Computed values

Formula & Symmetry & System & Theory & Remark & Result & observed \\
\hline
AgNiRhCl6 & P-31m & - & r2SCAN+rVV10 & - & hole eff. mass (directional harmonic avg.) 1.267 m_e; largest atomic spin magnetic moment 1.557 μ_B & - \\
Rb$_{2}$Na$_{2}$Pb$_{4}$SbAs$_{3}$ & Cm & -1% (001) biaxial strain & r2SCAN & - & hole eff. mass (directional harmonic avg.) 0.410 m_e; strain-induced change in total energy 0.988 meV/atom; direction-averaged in-plane stress σ$_{ip}$ (positive for tension) -0.483 GPa & - \\
WMoO$_{4}$ & Amm2 & - & r2SCAN & - & hole eff. mass (directional harmonic avg.) 0.485 m_e & - \\
InGa7Se5S3 & P3m1 & - & r2SCAN+D3(BJ) & - & hole eff. mass (directional harmonic avg.) 0.398 m_e & - \\
Al$_{3}$ScO$_{6}$ & R$\bar{3}$ & - & r2SCAN & doubtful & hole eff. mass (directional harmonic avg.) 3.515 m_e & - \\
CO$_{2}$ & P4$_{2}$/mnm & - & LDA & doubtful & hole eff. mass (directional harmonic avg.) 2.658 m_e & - \\
Mg$_{2}$MoO$_{5}$ & Cmcm & at 10 GPa & PBEsol & - & hole eff. mass (directional harmonic avg.) 1.567 m_e & - \\
C$_{8}$H$_{10}$P$_{2}$ & P2$_{1}$/c & at 4 GPa & rVV10 & doubtful & hole eff. mass (directional harmonic avg.) 2.247 m_e & - \\
Bi$_{2}$OS$_{2}$ & P4/nmm & - & r2SCAN+D3(BJ) & - & hole eff. mass (directional harmonic avg.) 0.222 m_e & - \\
Tl$_{2}$SnCl$_{6}$ & Fm$\bar{3}$m & - & WC & doubtful & hole eff. mass (directional harmonic avg.) 1.447 m_e & - \\
C2N2S3 & Pnma & - & rVV10 & doubtful: it relaxed to a cell whose proportions differ from the given one's by over 8% & hole eff. mass (directional harmonic avg.) 2.745 m_e & - \\
NaInSnF$_{6}$ & P312 & - & r2SCAN & - & hole eff. mass (directional harmonic avg.) 1.521 m_e & - \\
orthorhombic CsPbBr$_{3}$ & Pnma & -1.5% (010) biaxial strain & WC & - & hole eff. mass (directional harmonic avg.) 1.457 m_e & unstrained CsPbBr3 (Pnma): hole mass 0.26 m_e (angle-resolved photoelectron spectroscopy) \\
C6H14S5 & C2 & at 3 GPa & GLLB-SC & - & hole eff. mass (directional harmonic avg.) 1.590 m_e & - \\
Mg$_{2}$Zn$_{3}$S$_{2}$Te$_{3}$ & R3m & - & LDA & - & hole eff. mass (directional harmonic avg.) 0.274 m_e & - \\
Al$_{2}$TiO$_{5}$ & Pnnm & at 20 GPa & MS2 & doubtful & hole eff. mass (directional harmonic avg.) 2.888 m_e & - \\
ScIn$_{2}$Ga$_{2}$N$_{5}$ & R3m & - & r2SCAN & - & hole eff. mass (directional harmonic avg.) 0.452 m_e & - \\
spinel Mg$_{2}$GeO$_{4}$ & - & at 2.5 GPa & WC & doubtful & hole eff. mass (directional harmonic avg.) 0.880 m_e & - \\
KRb5Cu2Br4 & C2/m & - & r2SCAN & doubtful & hole eff. mass (directional harmonic avg.) 2.035 m_e & - \\
Ag$_{2}$ZnSiS$_{4}$ & Pc & at 6 GPa & r2SCAN & - & hole eff. mass (directional harmonic avg.) 0.803 m_e & - \\
Ga2SeS & - & sheet & LDA+SOC & - & hole eff. mass (directional harmonic avg.) 3.011 m_e & - \\
BaAu$_{2}$SiS$_{3}$Se & C2 & ordered C2 structure with 50% unlike-atom pairs & BEEF-vdW & - & hole eff. mass (directional harmonic avg.) 0.554 m_e & - \\
y-Y$_{2}$Si$_{2}$O$_{7}$ & - & - & PBEsol & doubtful & hole eff. mass (directional harmonic avg.) 4.237 m_e & - \\
Li$_{4}$Ba$_{2}$SrCaP$_{4}$ & C2/m & under uniaxial strain of -0.75% in the [100] direction & PBEsol & - & hole eff. mass (directional harmonic avg.) 0.222 m_e; strain-induced change in total energy 0.236 meV/atom; uniaxial stress (+ tensile, − compressive) -0.410 GPa & - \\
C$_{3}$H$_{6}$O & P2$_{1}$/c & at 6 GPa & HSE06+D3(BJ) & doubtful & hole eff. mass (directional harmonic avg.) 3.635 m_e & - \\
GeIBr$_{2}$ & C2/m & at 1 GPa & r2SCAN+D3(BJ) & - & hole eff. mass (directional harmonic avg.) 1.972 m_e & - \\
In$_{2}$Ga$_{4}$Te$_{5}$Se & Cm & - & LDA & - & hole eff. mass (directional harmonic avg.) 0.298 m_e & - \\
Sr$_{2}$ZnAsPO$_{8}$ & R3m & - & r2SCAN & doubtful & hole eff. mass (directional harmonic avg.) 6.875 m_e & - \\
C$_{8}$H$_{6}$O$_{4}$S$_{2}$W & P$\bar{1}$ & at 1 GPa & rVV10 & - & hole eff. mass (directional harmonic avg.) 3.403 m_e & - \\
6H-ZnS & P63mc & -1.5% uniaxial strain along [11-20] & PBEsol & - & hole eff. mass (directional harmonic avg.) 0.427 m_e; strain-induced change in total energy 1.357 meV/atom; uniaxial stress (+ tensile, − compressive) -1.443 GPa & unstrained ZnS (phase not stated): hole mass 0.58 m_e \\
K$_{2}$SnBr$_{6}$ & Fm$\bar{3}$m & constrained to the K$_{2}$SnCl$_{6}$ lattice & LDA & doubtful & hole eff. mass (directional harmonic avg.) 0.822 m_e & - \\
chalcopyrite MgSiP$_{2}$ & - & under uniaxial strain of -3% in the [110] direction & MS-B86bl & - & hole eff. mass (directional harmonic avg.) 0.417 m_e & - \\